Calculated properties

SnGe2Se6 (No. 15) by DFT-r2SCAN → static dielectric constant 10.2
TaLi3Se2Te2 (No. 35), +1.5% uniaxial strain along [010] by DFT-r2SCAN → static dielectric constant 4.5
B2 potassium hydride, +1.2% biaxial strain in the (001) plane by r²SCAN+D4 → static dielectric constant 10.1
alpha-zinc diphosphide, -2.25% uniaxial strain along [001] by DFT-PBEsol (remark: doubtful) → static dielectric constant 11.1 [lab value: unstrained ZnP2 (P21/c): static permittivity = 9.1 (along a)]
Li3ClBr2 (No. 44) by DFT-r2SCAN → static dielectric constant 4.6
RbAsS2 (No. 9) by DFT-r2SCAN → static dielectric constant 7.2
GaAlCdSe2Te2 (No. 5) by DFT-r2SCAN → static dielectric constant 9.9
Zn4MgSe3Te2 (No. 8), +2% biaxial strain in the (001) plane, other dimensions held by DFT-PBEsol (remark: doubtful) → static dielectric constant 10.8
AlGa4P3As2 (No. 160), +3% biaxial strain in the (10-10) plane, other dimensions held by DFT-r2SCAN (remark: doubtful) → static dielectric constant 12.6
HfSi3C4 (No. 115) by DFT-r2SCAN (remark: doubtful) → static dielectric constant 12.9
MgH4O2I2 (No. 12) by DFT-PBEsol → static dielectric constant 5.9
YK2O6Br (No. 225), on the lattice of K2YO6I by r²SCAN+D3(BJ)-ATM (remark: doubtful) → static dielectric constant 25.0
TlSrClBr2 (No. 11) by DFT-r2SCAN → static dielectric constant 8.9
Rb2SiH6 (No. 225) by DFT-r2SCAN → static dielectric constant 5.5
Cs2SeI4 (No. 139), +3% biaxial strain in the (001) plane, other dimensions held by DFT-r2SCAN → static dielectric constant 6.8
wurtzite BeO (P63mc) by PBEsol+D3(BJ) → static dielectric constant 6.9 [lab value: static permittivity = 6.4 (ceramic, 298 K)]